DFT results

compound & space group & case & theory & remark & result & measured \\
\hline
ordered Hf₀.₅Zr₀.₅NbO₄ & P422 & - & revTPSS & doubtful: it includes the strain energy of another functional's geometry & ΔH_f -2.90 eV atom⁻¹ & - \\
3R-NbS2 & R3m & sheet, 1 layer & r2SCAN+D3(BJ) & - & ΔH_f -1.19 eV atom⁻¹ & - \\
FeSi-type MnSi & - & neutral silicon-on-manganese antisite defect (Si_Mn), 32-atom supercell, Mn-rich conditions & r2SCAN & - & formation energy 3.19 eV & - \\
ceria (CeO₂) & Fm-3m & - & PBE & - & atomic volume 13.7 Å³ per atom & volume = 13.19 Å³/atom (295 K, diffraction) \\